Calculated properties

Crystal, Symmetry, System, measured, Method, Remark, Result
In2SbP, P-4m2, -, -, PET-OMAD-S (machine-learned potential), -, cell volume per atom 29.7 Å^3/atom
Ba2ZrTiO6, Fm-3m, -, "Ba2ZrTiO6 (alloy, Pm-3m): band gap = 3.3 eV (diffuse reflectance)", PBE, -, calculated band gap 2.33 eV
orthorhombic KBSi2O6, P212121, -3% axial strain in the [001] direction, unstrained KBSi2O6 (P212121): volume = 12.23 Å³/atom (diffraction), r2SCAN, -, cell volume per atom 12.0 Å^3/atom
hexagonal diamond elemental silicon, -, "(0001) plane strained biaxially by +4.5%, remaining dimensions unchanged", "unstrained Si (4-layer polytype, P63/mmc): highest zone-centre phonon = 516 cm⁻¹ (powder, Raman at room temperature)", MACE-MPA-0 (machine-learned potential), without LO-TO splitting, maximum zone-center phonon frequency (no LO-TO splitting) 401 1/cm
o-hafnium(IV) oxide, Pca21, sheared by +1.5% between the [100] and [010] axes, "unstrained HfO2 (monoclinic, P21/c): smallest direct gap = 5.61 eV (powder, 300 K, diffuse reflectance)", PBE, -, calculated minimum direct band gap 4.616 eV
hexagonal lutetium sesquioxide, -, "(0001) plane strained biaxially by +1.5%, remaining dimensions unchanged", unstrained Lu2O3 (Ia-3): highest zone-centre phonon = 612 cm⁻¹ (Raman), PET-OMat-S (machine-learned potential), without LO-TO splitting, maximum zone-center phonon frequency (no LO-TO splitting) 498 1/cm
body-centered cubic molybdenum, -, -, volume = 15.59 Å³/atom (diffraction), LDA, -, cell volume per atom 15.2 Å^3/atom
CsCl-type IrAl, -, -, -, LDA, -, cell volume per atom 13.2 Å^3/atom